| Crystal | Space group | Case | Theory | Remark | Result | observed |
|---|---|---|---|---|---|---|
| BaMnSb2 | I4/mmm | -0.75% uniaxial strain along [001] | DFT-PBEsol | - | mean transverse strain 0.212 % | - |
| monoclinic Ti$_{2}$ZrO$_{6}$ | C2, monoclinic | -1.5% biaxial strain parallel to (100) | DFT (LDA) | doubtful | hole mass (harmonic mean over directions) 2.141 m_e | - |
| VF2 | P42/mnm | +0.5% biaxial strain in the (001) plane | MACE-MPA-0 (machine-learned potential) | - | volume 13.1 Å³ per atom | unstrained VF2 (P42/mnm): volume = 12.44 Å³/atom (diffraction) |
| CuPt-ordered In$_{0.5}$Ga$_{0.5}$Sb | R3m, rhombohedral | under an applied pressure of 6 GPa | DFT-PBE | - | volume 29.5 Å³ per atom | - |
| Cd2SeTe | P3m1 | +3% biaxial strain in the (0001) plane | DFT-PBEsol | doubtful: the gap is so narrow that the bands may be inverted | mean electron effective mass 0.05 electron masses | - |
| tetragonal InKF$_{4}$ | I-4m2, tetragonal | - | DFT-PBEsol | doubtful | hole mass (harmonic mean over directions) 4.357 m_e | - |
| rocksalt TiN | - | +1.5% biaxial (110) strain at constant perpendicular cell length | GFN1-xTB (tight binding) | - | lowest optical phonon at the zone centre (negative if imaginary) 245.8 cm⁻¹ | - |
| tetragonal Zn$_{2}$CdSb$_{2}$ | P-42m, tetragonal | - | PBE+D3(BJ) | doubtful | density of states within about 0.2 eV of the Fermi level 0.221 states/eV per atom | - |
| tetragonal FeMo$_{2}$B$_{2}$ | P4/mbm, tetragonal | uniaxially strained by +1% along [100] | DFT-PBEsol | - | lattice constant c 3.129 Å; density 8.722 g/cm³; mean distance to the nearest neighbour 2.114 Å; shortest distance from Mo to its first shell of neighbours 2.303 Å; longest distance from Mo to its first shell of neighbours 2.318 Å; mean transverse strain -0.302 % | unstrained FeMo2B2 (P4/mbm): a = 5.79, c = 3.146 Å (powder XRD), density = 8.441 g/cm³ |
| monoclinic Sc$_{2}$MgGeO$_{6}$ | P2$_{1}$/c, monoclinic | - | MACE-MPA-0 (machine-learned potential) | - | volume 10.3 Å³ per atom | - |
| MnP-type PtSi | - | - | DFT-PBE | - | volume 15.4 Å³ per atom | volume = 14.95 Å³/atom (diffraction) |
| monoclinic Nb$_{2}$YLaO$_{8}$ | C2, monoclinic | +4.5% biaxial strain parallel to (010) | DFT-PBEsol | - | longest distance from O to its first shell of neighbours 1.933 Å; strain normal to the (010) plane -3.250 % | - |